Calculated properties

Compound & Symmetry & System & experiment & Functional & Remark & Result \\
\hline
HfTiSi2O8 & I-4m2 & - & - & revPBE & doubtful: it includes the strain energy of another functional's geometry & energy of formation -2.78 eV per atom \\
In2O3 & #12 & - & In2O3 (cubic, Ia-3): band gap 2.8 eV & r2SCAN meta-GGA & - & calculated smallest direct gap 1.322 eV \\
LiAuTe & #70 & - & - & r2SCAN meta-GGA & - & volume 26.5 Å³ per atom \\
ScSbSeTe2 & - & ultrathin sheet & - & DFT (PBE) & doubtful & ionization potential 4.38 eV \\
δ-TiN & - & - & volume 9.51 Å³/atom (diffraction) & DFT (PBE) & - & volume 9.6 Å³ per atom \\
GeZrTi2O8 & P-4m2 & - & - & DFT (PBEsol) & - & energy of formation -2.74 eV per atom \\
Au5HI4 & I4/mmm & - & - & rVV10 & - & energy of formation -0.04 eV per atom \\
α-Sn & #227 & - & - & WC & doubtful & density of states within about 0.2 eV of the Fermi level 0.067 states/eV per atom \\